r2SCAN+rVV10 gives K2Mn3O4 [Ibam] an average volume per atom of 14.4 Å³/atom.
r2SCAN+U+rVV10 gives triclinic F4MnTl [P-1, triclinic] an average volume per atom of 14.4 Å³/atom.
r2SCANh predicts that tetragonal As2Mg3Te2Zn2 [P-4m2, tetragonal] has an average volume per atom of 26.2 Å³/atom.
DFT-PBE gives hexagonal GaRuZr [P-62m, hexagonal] an average volume per atom of 17.1 Å³/atom.
vdW-DF3-opt2 predicts that cadmium thiogallate (CdGa2S4) has an average volume per atom of 22.4 Å³/atom. Experiment gives it a volume of 22.37 Å³/atom (diffraction).
r2SCAN+rVV10 predicts that h-BN [P63/mmc] has an average volume per atom of 8.8 Å³/atom. In experiments on it, the volume is 9.04 Å³/atom (diffraction).
DFT-PBE predicts that ReB2-type B2Mn (spin-unpolarized) has an average volume per atom of 7.7 Å³/atom. Measurements on B2Mn (P6/mmm) find a volume of 7.93 Å³/atom (diffraction).
r2SCAN+rVV10 predicts that CsPSO6 [P1] has an average volume per atom of 17.6 Å³/atom.
DFT (r2SCAN) predicts that tetragonal CdGeTe4Tl2 [I-42m, tetragonal] has an average volume per atom of 32.9 Å³/atom. In experiments on it, the volume is 31.08 Å³/atom (175 K, diffraction).
DFT (r2SCAN) predicts that orthorhombic O5PdRb2Te [Imma, orthorhombic] has an average volume per atom of 15.5 Å³/atom.
r2SCAN+rVV10 gives TlSbTe2 [P-1] an average volume per atom of 33.8 Å³/atom. When TlSbTe2 (R-3m) is measured, the volume is 32.93 Å³/atom (diffraction).
DFT-PBE predicts that orthorhombic FOV [Pmn21, orthorhombic] has an average volume per atom of 11.2 Å³/atom.
DFT (r2SCAN) predicts that TaNiOs2 [P4/mmm] has an average volume per atom of 14.0 Å³/atom.
DFT-PBE predicts that cubic AuK [Pm-3m, cubic] has an average volume per atom of 32.4 Å³/atom.
r2SCAN+rVV10 gives NaCuNiF6 [R-3] an average volume per atom of 11.6 Å³/atom.
DFT (r2SCAN) predicts that Ni4O5 [I4/m] has an average volume per atom of 9.5 Å³/atom.